Simulation summary

Formula  Space group  System  Theory  Volume [Å³/atom]  experiment
CdCl2-type CdBr2  R-3m  +3% uniaxial strain along [11-20]  r2SCAN+D3(BJ)  29.2  -
hcp Sc  P6₃/mmc  -  r2SCAN+rVV10  24.7  volume 24.81 Å³/atom (diffraction)